[hybrid DFT (HSE06)] Mg6HgSe3Te4 (space group R3m): calculated energy band gap = 1.57 eV
[DFT (PBEsol)] hexagonal Ti3ZnAl3Si2 (space group P-62m) (remark: doubtful): phonon resistivity ρph perpendicular to c at T = 300 K = 131.7 uOhm cm, ρph(300 K) along c = 128.8 uOhm cm, electron-phonon mass enhancement parameter λ = 0.465, electronic mean free path ℓ at 300 K = 2.840 nm
[PET-OMat-S (machine-learned potential)] hexagonal YPd2Al (space group P6_3/mmc): formation energy = -0.95 eV per atom
[HSE06+D3(BJ)] Sn2S3Se (space group Pmn21): calculated energy band gap = 1.58 eV
[HISS] orthorhombic In2Al2NP3 (space group Amm2), biaxially strained by -4.5% in the (001) plane, cell otherwise fixed: calculated energy band gap = 0.46 eV
[hybrid DFT (HSE06)] hexagonal InCu (space group P6_3/mmc): cell volume per atom = 19.2 Å3/atom
[DFT (r2SCAN)] cubic MoSTe (space group F-43m): density ρ = 6.219 g/cc, nearest-neighbor distance averaged over all atoms = 2.525 angstrom, length of lattice vector a = 10.30 angstrom, ⟨dNN⟩ (Mo site, 3-fold coordination) = 2.358 angstrom
[DFT (r2SCAN)] tetragonal Cu2GaAlTe4 (space group I-4): wavenumber of the lowest-lying optical phonon at the Brillouin zone centre (negative if imaginary) = 60.60 cm⁻¹
[DFT (r2SCAN)] scheelite-type YAsO4 (remark: without LO-TO splitting): highest optical phonon frequency at Γ = 828 cm⁻¹; vs experimental value: YAsO4 (I41/amd): highest zone-centre phonon 888 cm⁻¹ (powder, Raman)
[MACE-MPA-0 (machine-learned potential)] tetragonal V2MoAu (space group P4/nmm): elastic stiffness coefficient c44 = 44.04 GPa, Poisson's ratio (Voigt–Reuss–Hill average) = 0.376, vL (polycrystal) = 5.064 km/s, transverse sound velocity vt of the polycrystalline aggregate = 2.258 km/s, Debye temperature from elastic constants = 306.7 K
[hybrid DFT (HSE06)] KLi2F3 (space group Immm): calculated energy band gap = 9.37 eV
[DFT (PBEsol)] tetragonal HfZrHg2 (space group P4mm): cell volume per atom = 20.8 Å3/atom